DFT results

formula, symmetry, case, functional, result, experiment
Sc3W2Si4, P41212, -, "a learned potential, on a structure that the potential relaxed and DFT didn't", "volume by a learned potential, on a structure that it relaxed and DFT didn't 16.07 Å³ per atom; formation energy by a learned potential, on a structure that it relaxed and DFT didn't -0.640 eV per atom; energy above rivals by a learned potential, on a structure that it relaxed and DFT didn't 11 meV per atom", -
Rb15Ga(BF4)Br9Cl6, R3m, -, HSE06, calculated band gap 5.04 eV, -
MgNi8In3N2, P2/m, -, revTPSS, formation energy -0.10 eV per atom, -
CuBe2AlTe4, I-42m, (001) facet, r2SCAN+rVV10, surface energy 0.69 J/m², -
CsSnTe2, P-1, -, r2SCAN+rVV10, volume 43.4 Å³ per atom, -
KTaSeS, P63mc, (11-22) facet, r2SCAN+rVV10, surface energy 0.92 J/m², -
Mg8ScZr7N16, P-42m, -, r2SCAN, density 5.02 g/cm³; energy above competing phases 28 meV/atom; cohesive energy 5.76 eV/atom; states at Fermi level 0.17 per eV per atom, -
Rb3SrIO6, R-3c, -, r2SCAN, shear modulus 22 GPa; Young's modulus 56 GPa, -
pyrite-type iron diselenide, -, -, r2SCAN+rVV10, volume 15.8 Å³ per atom, "FeSe2 (Pnnm): volume 16.48 Å³/atom (50 K, diffraction)"
rubidium uranate (Rb2UO4), I4/mmm, -, r2SCAN+rVV10, density 6.02 g/cm³; cohesive energy 5.60 eV/atom, -
KNa2BiO4, C2/m, -, HSE06, calculated band gap 2.48 eV, -
Sr2LaIr8Ge6Si2Bi, P4/mmm, -, r2SCAN, shear modulus 78 GPa; Young's modulus 195 GPa, -
Mg8Al16O31, R3m, -, r2SCAN, energy above competing phases 61 meV/atom; cohesive energy 6.05 eV/atom, -
Tl2Ce2O7, Fd-3m, -, r2SCAN, net magnetic moment 0.00 μB per atom, -
InGa2S4, Imm2, -, r2SCAN+rVV10, volume 23.2 Å³ per atom, -
LiCr4N5, I4/m, -, r2SCAN, density 5.53 g/cm³; energy above competing phases 66 meV/atom; cohesive energy 4.69 eV/atom; states at Fermi level 0.41 per eV per atom, -